Calculated properties

HgSiN$_2$ [No. 33], under 2.5 GPa by PET-MAD-S 1.6 (machine-learned potential) -> mean atomic volume 12.0 A^3/atom
rutile GeO$_2$, +2% uniaxial strain parallel to [100] by MACE-MPA-0 (machine-learned potential) -> mean atomic volume 9.8 A^3/atom; vs lab value: unstrained GeO2 (P42/mnm): volume 9.26 Å³/atom (diffraction)
CdTe [No. 194] by PBE -> mean atomic volume 29.1 A^3/atom; vs lab value: CdTe (F-43m): volume 34.01 Å³/atom (diffraction)
GaIn$_3$N$_4$ [No. 6] by GFN1-xTB (tight binding) -> mean atomic volume 16.1 A^3/atom